How well do first-principles methods describe C20H17NO8S2 (P1)?

Volume: lab: 11.26 Å³/atom (294 K, diffraction) | calculated: r²SCAN+rVV10 10.34 Å³/atom